Simulation summary

Crystal; Symmetry; System; Functional; Remark; Result; expt.
monoclinic Ni₂Pt₂GeSi₃; No. 6; -1.6% [010] uniaxial strain; DFT (PBE); doubtful: the k-mesh, or the interpolation on it, may be too coarse; density of states within about 0.2 eV of the Fermi level 0.300 states/eV per atom; -
monoclinic TiGeSi; No. 15; -; DFT (PBEsol); -; density of states within about 0.2 eV of the Fermi level 0.370 states/eV per atom; -
beta-tin Ge; I41/amd; -; DFT (PBE); -; "density of states within about 0.2 eV of the Fermi level 0.411 states/eV per atom; mean Fermi velocity 13.13 10⁵ m/s"; -
trigonal NiRu₂Al₃; No. 164; -; WC; -; density of states within about 0.2 eV of the Fermi level 0.239 states/eV per atom; -
tetragonal LaIrSi₃; No. 107; (110) biaxial strain, ε = -1.5%; r2SCAN meta-GGA; -; "density of states within about 0.2 eV of the Fermi level 0.306 states/eV per atom; energy relative to the unstrained cell 6.567 meV/atom; mean in-plane stress, positive in tension -3.842 GPa"; -
Ga; I-43d; +0.5% biaxial strain in the (111) plane; DFT (PBE); -; "density of states within about 0.2 eV of the Fermi level 0.422 states/eV per atom; energy relative to the unstrained cell -0.165 meV/atom; mean in-plane stress, positive in tension -0.155 GPa"; -
3R-NbS₂; -; -; GFN1-xTB (tight binding); doubtful: it relaxed to a cell whose proportions differ from the given one's by over 8%; "density of states within about 0.2 eV of the Fermi level 1.406 states/eV per atom; mean Fermi velocity 1.155 10⁵ m/s; elastic constant C11 105.7 GPa; elastic constant C12 40.15 GPa; elastic constant C13 22.86 GPa; elastic constant C33 159.0 GPa"; -
PtCoB2; P21/m; -; SCAN; -; density of states within about 0.2 eV of the Fermi level 0.489 states/eV per atom; -
orthorhombic NbVP₂; No. 44; -; DFT (PBEsol); doubtful; density of states within about 0.2 eV of the Fermi level 0.235 states/eV per atom; -
L10 AuCu; No. 123; at 6 GPa; DFT (PBEsol); -; "density of states within about 0.2 eV of the Fermi level 0.290 states/eV per atom; mean Fermi velocity 11.63 10⁵ m/s; Drude plasma energy (mean over directions) 8.799 eV; Drude plasma energy (in the basal plane) 8.832 eV; Drude plasma energy (along c) 8.731 eV; resistivity times mean free path, ρλ (mean over directions) 7.741 10⁻¹⁶ Ω m²"; -
cubic PbSrRu₂O₆; No. 225; at 6 GPa; DFT (PBEsol); doubtful: the k-mesh, or the interpolation on it, may be too coarse; "density of states within about 0.2 eV of the Fermi level 0.513 states/eV per atom; largest spin moment on one atom 1.082 μB"; -
MgAl2; I4/mmm; at 4 GPa; r2SCAN meta-GGA; -; "density of states within about 0.2 eV of the Fermi level 0.353 states/eV per atom; mean Fermi velocity 11.34 10⁵ m/s"; -
BeTe; Fm-3m; -; DFT-LDA; -; "density of states within about 0.2 eV of the Fermi level 0.297 states/eV per atom; mean Fermi velocity 6.632 10⁵ m/s"; -
orthorhombic ThAl; No. 63; uniaxial ε_[100] = +3.6%, ε_⊥ = 0; AM05; -; "density of states within about 0.2 eV of the Fermi level 1.016 states/eV per atom; mean Fermi velocity 3.470 10⁵ m/s; energy relative to the unstrained cell 9.429 meV/atom; uniaxial stress, positive in tension 3.427 GPa"; -
Ag; Fm-3m; at 6 GPa; DFT (PBEsol); -; "density of states within about 0.2 eV of the Fermi level 0.255 states/eV per atom; mean Fermi velocity 14.43 10⁵ m/s; melting point 1546 K"; Ag (Fm-3m) at ambient pressure: melting point 1234 K
orthorhombic HfTiGe₂; No. 51; (001) biaxial strain, ε = +1.5%; DFT-LDA; -; "density of states within about 0.2 eV of the Fermi level 0.471 states/eV per atom; energy relative to the unstrained cell 6.159 meV/atom; mean in-plane stress, positive in tension 3.349 GPa"; -
RuPdNi2Si4; Pm; -; DFT (PBE); -; density of states within about 0.2 eV of the Fermi level 0.247 states/eV per atom; -
orthorhombic NbWMoSi₆; No. 44; at 8 GPa; DFT (PBEsol); -; density of states within about 0.2 eV of the Fermi level 0.243 states/eV per atom; -
hexagonal NbReS₂Se₂; No. 187; -; DFT-LDA; -; density of states within about 0.2 eV of the Fermi level 0.703 states/eV per atom; -
tetragonal SrAuSi₃; No. 107; (001) biaxial strain, ε_∥ = +2.25%, ε_⊥ = 0; revPBE+D3(BJ); -; "density of states within about 0.2 eV of the Fermi level 0.270 states/eV per atom; mean in-plane stress, positive in tension 4.142 GPa"; -
tetragonal La₂NiSiS₆; No. 123; at 5 GPa; DFT (PBEsol); -; density of states within about 0.2 eV of the Fermi level 0.304 states/eV per atom; -
monoclinic Ca₂ZnGe₃H₂; No. 6; -; DFT (PBEsol); -; density of states within about 0.2 eV of the Fermi level 0.036 states/eV per atom; -
rhombohedral TaVCN; No. 160; fixed TaNbCN cell; WC; -; "density of states within about 0.2 eV of the Fermi level 0.505 states/eV per atom; mean Fermi velocity 4.068 10⁵ m/s"; -
hexagonal Pt₂Si; No. 194; at 8 GPa; DFT (PBE); -; density of states within about 0.2 eV of the Fermi level 0.446 states/eV per atom; -
hexagonal TiNbN₂; No. 187; fixed HfNbN₂ cell; DFT (PBEsol); -; "density of states within about 0.2 eV of the Fermi level 0.521 states/eV per atom; mean Fermi velocity 3.261 10⁵ m/s"; -
monoclinic VPtTe₄; No. 10; -; r2SCAN+rVV10; -; "density of states within about 0.2 eV of the Fermi level 0.431 states/eV per atom; spin polarisation near the Fermi level 24.11 %; largest spin moment on one atom 1.867 μB"; -
orthorhombic TaWMo; No. 42; -; DFT-LDA; -; "density of states within about 0.2 eV of the Fermi level 0.463 states/eV per atom; mean Fermi velocity 8.254 10⁵ m/s"; -
orthorhombic WTiO₄; No. 65; uniaxial ε_[010] = +3%, ε_⊥ = 0; PBE+rVV10L; -; density of states within about 0.2 eV of the Fermi level 0.597 states/eV per atom; -
rutile TaO₂; No. 136; at 6 GPa; rSCAN; -; density of states within about 0.2 eV of the Fermi level 0.363 states/eV per atom; -
hexagonal CdIn₂GeO₆; No. 187; -; LAK; -; density of states within about 0.2 eV of the Fermi level 0.070 states/eV per atom; -
monoclinic Ag₂In₃; No. 12; -; DFT-LDA; doubtful: the k-mesh, or the interpolation on it, may be too coarse; density of states within about 0.2 eV of the Fermi level 0.353 states/eV per atom; -
Co2P; Fm-3m; +2.25% biaxial strain in the (001) plane, other dimensions held; DFT (PBE); doubtful; density of states within about 0.2 eV of the Fermi level 0.552 states/eV per atom; -